DFT results

We ran r2SCAN, at 300 K with vibrations on Cu2 S2 Se2 Sn1 Zn1 [No. 5] and found that its volume at 300 K with vibrations by r2SCAN is 21.63 Å³ per atom.
We ran r2SCAN, at 300 K with vibrations on BaGa2SiSe6 [P1] and found that its volume at 300 K with vibrations by r2SCAN is 27.30 Å³ per atom.
When Cu1 Mo1 Ti2 [No. 225] is calculated with r2SCAN, at 300 K with vibrations, the volume at 300 K with vibrations by r2SCAN is 15.00 Å³ per atom.
When Mg1 S5 Zn4 [No. 156] is calculated with r2SCAN, at 300 K with vibrations, the volume at 300 K with vibrations by r2SCAN is 20.35 Å³ per atom.
When Ge1 Ni8 Si7 [No. 2] is calculated with r2SCAN, at 300 K with vibrations, the volume at 300 K with vibrations by r2SCAN is 12.21 Å³ per atom.
When alpha-bismuth sesquioxide [No. 14] is calculated with r2SCAN+rVV10, at 300 K with vibrations, the volume at 300 K with vibrations by r2SCAN is 16.41 Å³ per atom. As measured, it has a volume of 16.47 Å³/atom (diffraction).
We ran r2SCAN, at 300 K with vibrations on Hg1 S1 Se1 Zn1 [No. 160] and found that its volume at 300 K with vibrations by r2SCAN is 24.45 Å³ per atom.
We ran r2SCAN, at 300 K with vibrations on Hf5 Si4 [No. 92] and found that its volume at 300 K with vibrations by r2SCAN is 17.80 Å³ per atom.
When La1 P2 Ru2 [No. 139] is calculated with r2SCAN, at 300 K with vibrations, the volume at 300 K with vibrations by r2SCAN is 17.94 Å³ per atom.
When Ge4 Ni6 Tb1 [No. 187] is calculated with r2SCAN, at 300 K with vibrations, the volume at 300 K with vibrations by r2SCAN is 13.62 Å³ per atom.
We ran r2SCAN+rVV10, at 300 K with vibrations on rhombohedral germanium(II) telluride and found that its volume at 300 K with vibrations by r2SCAN is 27.51 Å³ per atom. Measurements on GeTe (Fm-3m) find a volume of 27.16 Å³/atom (diffraction).
When Al1 In2 N3 [No. 36] is calculated with r2SCAN, at 300 K with vibrations, the volume at 300 K with vibrations by r2SCAN is 13.70 Å³ per atom.